First-principles data

tetragonal Cd$_{2}$Cl$_{2}$Se [No. 119] by r2SCAN+D4 → mean atomic volume 27.7 Å³ per atom
trigonal CGaMgN$_{3}$ [No. 156] by r2SCAN → mean atomic volume 11.1 Å³ per atom
GeSe [Pnma] by r2SCAN+D4 → mean atomic volume 24.1 Å³ per atom
CaCu5-type YFe5 [P6/mmm] by r2SCAN → mean atomic volume 15.0 Å³ per atom; vs experiment: volume = 13.90 Å³/atom (diffraction)
tetragonal PdGa$_{2}$Al$_{3}$ intermetallic [No. 108] by r2SCAN → mean atomic volume 16.8 Å³ per atom
trigonal FPb$_{2}$Se$_{2}$Tl [No. 156] by r2SCAN+rVV10 → mean atomic volume 26.0 Å³ per atom
cubic YCu$_{4}$In intermetallic [No. 216] by r2SCAN → mean atomic volume 15.4 Å³ per atom
cubic AsCs$_{2}$F$_{6}$Na [No. 225] by r2SCAN → mean atomic volume 17.4 Å³ per atom
K2BaCdAs2 [Pmc21] by r2SCAN → mean atomic volume 30.8 Å³ per atom
tetragonal Tl$_{2}$CdSe$_{4}$ (thallium cadmium selenide) [No. 82] by r2SCAN+rVV10 → mean atomic volume 29.3 Å³ per atom
Cs2Sn2IBr5 [P4/mbm] by r2SCAN+rVV10 → mean atomic volume 39.1 Å³ per atom
orthorhombic Br$_{2}$CsH [No. 71] by PBE0 → mean atomic volume 40.3 Å³ per atom
tetragonal As$_{2}$Ge$_{2}$Mg [No. 141] by r2SCAN → mean atomic volume 24.5 Å³ per atom
rhombohedral HgPd$_{2}$Se$_{3}$ (mercury palladium selenide) [No. 166] by r2SCAN+rVV10 → mean atomic volume 23.9 Å³ per atom
orthorhombic CO$_{5}$Sb$_{2}$ [No. 43] by r2SCAN → mean atomic volume 16.0 Å³ per atom
tetragonal AuInTe$_{2}$ (gold indium telluride) [No. 122] by r2SCAN+rVV10 → mean atomic volume 32.8 Å³ per atom
rhombohedral RbSrI$_{3}$ (rubidium strontium iodide) [No. 148] by r2SCAN+rVV10 → mean atomic volume 49.7 Å³ per atom
tetragonal AsBeHSr [No. 129] by r2SCAN → mean atomic volume 17.0 Å³ per atom
orthorhombic CsRbO$_{2}$ (cesium rubidium oxide) [No. 59] by r2SCAN → mean atomic volume 24.4 Å³ per atom
Na3AlAs2 [Ibam] by r2SCAN+rVV10 → mean atomic volume 23.6 Å³ per atom
monoclinic Hg$_{2}$WO$_{4}$ (mercury tungsten oxide) [No. 15] by r2SCAN+rVV10 → mean atomic volume 16.0 Å³ per atom
hexagonal B$_{2}$Nb$_{3}$S$_{2}$ [No. 187] by r2SCAN → mean atomic volume 12.9 Å³ per atom
cubic Ho$_{3}$ScAs$_{4}$ (holmium scandium arsenide) [No. 221] by r2SCAN → mean atomic volume 23.3 Å³ per atom
tetragonal BrCrS [No. 131] by r2SCAN+rVV10 → mean atomic volume 21.2 Å³ per atom